| formula | space group | case | functional | remark | result | experiment |
|---|---|---|---|---|---|---|
| Sn4SiGe3O16 | Immm, #71 | - | r2SCAN+rVV10 | - | hole effective mass m_h* harmonically averaged over directions 1.369 mₑ; excess enthalpy over a mechanical mixture of Cmmm SnGeO4 and Cmmm SnSiO4 2.678 meV per atom | - |
| calcite-type GaBO3 | - | Si at the B position (SiB), sublattice concentration 1/8 | DFT (PBE) | - | energy of substitution 2.59 eV | - |
| CdCl2 | R-3m, #166 | freestanding sheet, 3-layer | HSE06@PBE | - | calculated band gap 4.94 eV | bulk CdCl2 (R-3m): band gap 6.4 eV (single crystal, near-normal-incidence reflectance) |
| Mg2ZnO3 | P21/m, #11 | neutral O monovacancy (VO) (next to 5 Mg and 1 Zn), 24-atom host supercell, chemical potentials taken from the elemental phases | revTPSS | doubtful: it includes the strain energy of another functional's geometry | defect formation enthalpy ΔH_f 6.01 eV | - |
| WSSe | P-3m1, #164 | - | DFT-LDA | - | volume 18.3 Å³/atom | - |
| Bi2Sb2Se3Te2S | Cm | - | PBE+D3(BJ) | - | excess enthalpy over a mechanical mixture of Cm Bi2Sb2Se3Te3 and Cm Bi2Sb2Se3S3 9.705 meV per atom | - |
| Li5LaSi4 | P4/m, #83 | - | MACE-MPA-0 (machine-learned potential) | - | formation enthalpy -0.11 eV/atom | - |
| InGa2Sb3 | I-4m2 | (100) surface, 6.6 Å film | PET-OMat-S (machine-learned potential) | - | surface energy 0.41 J m⁻² | - |